- RbSrCl3 (space group #62): PET-MAD-S 1.6 (machine-learned potential) average volume per atom 33.6 Å³/atom
- IrS2 (iridium(IV) sulfide) (space group #205): MACE-MPA-0 (machine-learned potential) average volume per atom 15.6 Å³/atom [experimental value: IrS2 (Pnma): volume 16.54 Å³/atom (diffraction)]
- La2Ni3Au4 (space group #69): HSE06 average volume per atom 18.3 Å³/atom
- Ag4Hg2Sn2Se3STe4 (space group #8): PET-OMAD-S (machine-learned potential) average volume per atom 29.6 Å³/atom
- SrGaAlSe4 (space group #125): HSE06 average volume per atom 27.2 Å³/atom
- CaZn2P2 (space group #164): PET-OMAD-S (machine-learned potential) average volume per atom 18.5 Å³/atom [experimental value: volume 19.31 Å³/atom (diffraction)]
- Ti5TaRu6 (space group #71): PBEsol average volume per atom 14.4 Å³/atom
- Ba2HgPSb (space group P21/m): HSE06 average volume per atom 36.0 Å³/atom
- SrCaY4O8 (space group #216): BLYP average volume per atom 17.0 Å³/atom
- V3Zn3Al (space group #176): PBEsol average volume per atom 13.5 Å³/atom
- WS3 (tungsten trisulphide) (space group #129): r²SCAN average volume per atom 30.2 Å³/atom
- La2BiTe (space group #166): r²SCAN average volume per atom 35.6 Å³/atom